First-principles data

Task: estimate the r2SCAN+D3(BJ)-ATM result for InGa3AlBP6 (P1).
Answer: computed bandgap 1.5 eV

Task: estimate the WC result for CaCu5-type GdCo5 (remark: not the ground state).
Answer: computed bandgap 0.0 eV

Task: estimate the PBE0@PBE result for the ordered Ge0.4Si0.6(110) surface (C2/m) (film thickness: 7.7 Å, termination: H).
Answer: computed bandgap 2.8 eV

As measured, SiC (F-43m) has a band gap of 2.2 eV (β (cubic, diamond-type)).
Q: What does GW (G0W0@PBE) give for 3C-silicon carbide?
A: The computed bandgap is 2.1 eV.

Task: estimate the HSE06@PBE result for the CaHfO2F2(11-20) surface (R3m) (film thickness 7.4 Å).
Answer: computed bandgap 5.7 eV

Task: estimate the GGA-PBE result for the (001) surface of ZrGeSi (C2/c) (6.8 Å film).
Answer: computed bandgap 0.0 eV

Q: What does r²SCAN give for ordered Cd0.5Zn0.5Sn0.5Ge0.5O3 (R3)?
A: The computed bandgap is 1.9 eV.

Q: What does GGA-PBEsol give for the AuTlSe2(100) surface (I-4m2) (film thickness 9.2 Å)?
A: The computed bandgap is 0.0 eV.

Q: What does LDA give for ordered In0.5Ga0.5Te0.25Se0.75 (P3m1)?
A: The computed bandgap is 0.0 eV.

Q: What does HSE06 give for the (11-20) surface of Al2NP (P3m1) (3.5 Å film)?
A: The computed bandgap is 3.5 eV.

Task: estimate the GGA-PBE result for the TaVH(010) surface (Cm) (film thickness 8.1 Å).
Answer: computed bandgap 0.0 eV

Task: estimate the rVV10 result for a 2D form of ordered AgBr0.25Cl0.25I0.5 (I4mm) (number of layers: 2).
Answer: computed bandgap 1.2 eV

Task: estimate the r²SCAN result for the Cu3Ga(0001) surface (P6_3/mmc) (film thickness 8.5 Å).
Answer: computed bandgap 0.0 eV

Experiment gives bulk LiNbO3 (R3c) an optical gap of 3.78 eV.
Task: estimate the optB86b-vdW result for the ferroelectric lithium niobate(11-20) surface (R3c) (film thickness 7.6 Å).
Answer: computed bandgap 2.7 eV

Task: estimate the GGA-PBEsol result for the 4H-germanium(0001) surface (film thickness: 19.7 Å, termination: H) (remark: doubtful: the gap is so narrow that the bands may be crossed or inverted).
Answer: computed bandgap 0.1 eV

Q: What does optB88-vdW give for LiZrTa (P6_3/mmc)?
A: The computed bandgap is 0.0 eV.

Q: What does WC give for a slab cut parallel to the (100) plane of InBi (indium bismuthide) (ca. 12 Å thick, outermost bismuth exchanged for antimony)?
A: The computed bandgap is 0.0 eV.

Experiment gives MgZn2O3 (alloy, P63mc) a band gap of 3.99 eV (film, optical transmission).
Q: What does HSEsol give for the (11-20) surface of MgZn2O3 (P3m1) (4.9 Å film)?
A: The computed bandgap is 3.4 eV.

Q: What does HSE06@PBE give for Na2CdCl4 (Pbam)?
A: The computed bandgap is 5.1 eV.

Task: estimate the HSE06@PBE result for a 2D form of ordered Sn0.5Ge0.5S2 (I4_1/a) (number of layers: 3).
Answer: computed bandgap 2.2 eV

Q: What does HSE06@PBE give for the wolframite indium tantalate(001) surface (film thickness 10.3 Å)?
A: The computed bandgap is 4.5 eV.

Q: What does r²SCAN give for the (11-20) surface of CdHgTe2 (P3m1) (9.2 Å film)?
A: The computed bandgap is 1.5 eV.

In experiments on bulk GeO2 (amorphous), the optical gap is 5.63 eV.
Task: estimate the HSE06@PBE result for a (001) slab of GeO2 (germanium dioxide) (P4_32_12) (film thickness 7.3 Å).
Answer: computed bandgap 3.7 eV

Experimentally, GaAlO3 (alloy, R-3c) has a band gap of 6.45 eV (film, XPS energy-loss onset).
Q: What does PBE+D4 give for the beta-GaAlO3(001) surface (film thickness 16.8 Å)?
A: The computed bandgap is 1.4 eV.